Computed values

- RaNiI$_6$ [R$\bar{3}$], spin-unpolarized: r2SCAN+rVV10 E$_f$ -0.76 eV atom⁻¹
- lithium thiogallate (LiGaS$_2$) [I$\bar{4}$2d]: r2SCANh theoretical VBM–CBM gap 4.29 eV [measured: LiGaS2 (orthorhombic Pna21): band gap = 4.15 eV (single crystal, optical absorption)]